Q: What does DD-r2SCANH give for cubic perovskite SrTiO3 (-1.2% biaxial strain in the (111) plane)?
A: The calculated smallest direct gap is 4.139 eV.
As measured, unstrained SrTiO3 (perovskite, Pm-3m) has a smallest direct gap of 3.75 eV (ellipsometry).

Q: What does r2SCAN+rVV10 give for VSn2PtS8 [P-3m1, #164] (on the lattice of VSn2PtSe8)?
A: The net moment is 0.08 μB per atom.